When C8H4N2 (P21/c) (1.5 GPa) is calculated with PET-OMat-S+D3(BJ) (machine-learned potential), the volume per atom is 10 Å³ per atom. As measured, C8H4N2 (P21/c) at ambient pressure has a volume of 11.77 Å³/atom (293 K, diffraction).